First-principles data

1. monoclinic Sb7O5F11 (C2), P = 5 GPa: GW (G0W0 from HSE06) calculated lowest direct bandgap 5.851 eV
2. monoclinic In2MgSe2Te2 (C2), -2.4% isotropic strain within the (001) plane: GW (G0W0 from HSE06) calculated lowest direct bandgap 2.240 eV
3. trigonal Zn5MgS3Te3 (P3m1): TPSSh calculated lowest direct bandgap 1.003 eV
4. cubic SiC2N4 (Pn-3m), +3% (001) biaxial strain, out-of-plane dimension fixed: r2SCAN calculated lowest direct bandgap 4.693 eV
5. La4Y3AlO12 (P-1), -1.2% biaxial strain in the (100) plane: PBEsol calculated lowest direct bandgap 4.306 eV
6. monoclinic Si3C4 (C2/m): r²SCAN0 calculated lowest direct bandgap 3.342 eV
7. monoclinic SOF2 (thionyl fluoride) (P2_1/c), P = 1 GPa: DD-PBE0 calculated lowest direct bandgap 9.385 eV
8. ZrTiSnS6 (R3), -1% biaxial strain in the (0001) plane: HSE12s calculated lowest direct bandgap 1.959 eV
9. 2H-indium(III) arsenide, +1.6% isotropic strain within the (10-10) plane: HSE06 calculated lowest direct bandgap 0.258 eV; vs measured: InAs (wurtzite, P63mc): band gap 0.48 eV (nanostructure, 10 K, polarized photocurrent spectroscopy)
10. C16H4Cl4N4 (P-1), at 2 GPa: DSH calculated lowest direct bandgap 2.965 eV
11. LaLuAl2O6 (P4/mmm): AM05 calculated lowest direct bandgap 3.615 eV
12. monoclinic HfPbSiO5 (C2/c): r2SCAN calculated lowest direct bandgap 4.088 eV